Calculated properties

Cs2Zn3N2Te (P6/mmm) / mBJ / computed smallest direct gap 1.883 eV
Ge2GaSbTe5 (Cm) / HSE06 / computed smallest direct gap 0.641 eV
2H-WSSe / LDA / computed smallest direct gap 1.763 eV [lab value: WSSe (alloy, P63/mmc): optical gap 1.77 eV (1 layer, micro-photoluminescence peak)]
Pb2CuO2Br (R-3m) / PBE+U / computed smallest direct gap 2.063 eV
SnSi5C6 (R3), (0001) in-plane biaxial strain of +1.6%, no out-of-plane cell relaxation / PBEsol / computed smallest direct gap 2.685 eV
ordered Ge0.5Si2.5N4 (Pm), [010] axis strained uniaxially by +1% / HSE06@PBE / computed smallest direct gap 5.548 eV
GeSi3 (P3m1), on the lattice of SnSi3 / r²SCAN / computed smallest direct gap 0.822 eV
Al4P2AsSb (Pmm2), (010) in-plane biaxial strain of -3%, no out-of-plane cell relaxation / HSE06 / computed smallest direct gap 0.941 eV
BST 50/50 (P4/mmm) / LDA / computed smallest direct gap 1.990 eV [lab value: BaSrTi2O6 (alloy, Pm-3m): smallest direct gap 3.96 eV (film, optical transmittance)]
diarsenic triselenide, 2D slab, εxx = +1.6%, other strain components zero, x ∥ shortest lattice vector / PBEsol / computed smallest direct gap 1.739 eV
GaAlO3 (R3c) / HSE06@PBE / computed smallest direct gap 5.758 eV [lab value: GaAlO3 (alloy, R-3c): band gap 6.45 eV (film, XPS energy-loss onset)]
MgPbS2 (P-4m2) / HSE06@PBE / computed smallest direct gap 2.437 eV